We ran BEEF-vdW on NbWCu2Al4 (C2) and found that its theoretical band gap is 0.0 eV.
When NiC2N2SeS (Cm) (spins parallel) is calculated with GW (G0W0@r²SCAN) (remark: doubtful), the theoretical band gap is 2.7 eV.
We ran HSE06 hybrid DFT on HgAl2Po4 (I-4) and found that its theoretical band gap is 0.9 eV.
When body-centered tetragonal In (+1% uniaxial strain along [001]) is calculated with HSE06 hybrid DFT, the theoretical band gap is 0.0 eV. Experimentally, unstrained In (I4/mmm) has a band gap of 0 eV (a metal, no gap).
When ordered W0.25Mo0.75N (C2/m) is calculated with r2SCAN meta-GGA, the theoretical band gap is 0.0 eV.
When MgIr2Ge2 (Pmmn) is calculated with r²SCAN+rVV10+SOC, the theoretical band gap is 0.0 eV.
When C3H6S (P2_1/c) (at 1.5 GPa) is calculated with HSE06+D3(BJ), the theoretical band gap is 2.8 eV.
We ran HSE06 hybrid DFT on BaCu3O4 (Cmmm) (remark: doubtful) and found that its theoretical band gap is 2.6 eV.
We ran r²SCAN+D3(BJ)-ATM on Na2CaHfTe4 (P2/m) (+1% biaxial strain in the (010) plane) and found that its theoretical band gap is 0.5 eV.
When Sc2PAs (P63/mmc) is calculated with HISS+SOC, the theoretical band gap is 0.0 eV.
We ran HSE06 hybrid DFT on Lu4BiSbS4 (P4/mmm) and found that its theoretical band gap is 0.0 eV.
We ran r2SCAN meta-GGA on Mn4Co3Ni (P4/mmm) and found that its theoretical band gap is 0.0 eV.